HfSi₅N₈ (I-4, #82) by rev-vdW-DF2 => volume 10.6 Å³/atom
Ag₂ZnSnH₈ (P3m1, #156) by PET-MAD-S 1.6 (machine-learned potential) => volume 14.4 Å³/atom
GeSc₂Se₂Te₂ (I-4m2, #119), -3.6% (001) biaxial strain by PBE => volume 24.8 Å³/atom
NaLaVO₄ (I4mm, #107), spin-restricted by revPBE => volume 13.0 Å³/atom
rocksalt MgSe by PET-OMAD-S (machine-learned potential) => volume 20.2 Å³/atom
MoCoB (Pnma) by PBE => volume 10.2 Å³/atom; vs observed: volume = 10.39 Å³/atom (diffraction)
Ca₃AsP (Pm-3m, #221) by r2SCAN+rVV10 => volume 31.3 Å³/atom
HfWTi3C5 (R3m), -1% biaxial strain in the (0001) plane by PET-OMat-S (machine-learned potential) => volume 10.6 Å³/atom